Computed values

| compound | space group | system | theory | result | lab value |
|---|---|---|---|---|---|
| tetragonal CsGeBrI$_{2}$ | P4/mmm | - | PET-MAD-S 1.6 (machine-learned potential) | bulk modulus B 21 GPa | - |
| monoclinic NaAgCuF$_{4}$ | Pc | +2.25% shear deformation between [010] and [001] | LDA | average nearest-neighbor distance ⟨d$_{NN}$⟩ 1.995 angstrom; minimum first-shell distance around F 1.885 angstrom; largest F–ligand distance in the first coordination shell 1.909 angstrom | - |
| GdScO3 | Pnma | +3% uniaxial strain along [100] | PET-OMat-S (machine-learned potential) | V/N 12.9 Å³ per atom | unstrained GdScO3 (Pnma): volume = 12.47 Å³/atom (diffraction) |
| monoclinic ordered ZrSe$_{1.25}$S$_{0.75}$ | Cm | - | rev-vdW-DF2 | V/N 24.1 Å³ per atom | - |